How well do first-principles methods describe LaRuSn3 (Pm-3n)?

Band gap
- calculated, r²SCAN: 0.00 eV
- experiment: 0 eV (Pr3Rh4Sn13 type, a metal, no gap)

Volume
- calculated, r²SCAN: 23.69 Å³/atom
- experiment: 23.34 Å³/atom (diffraction)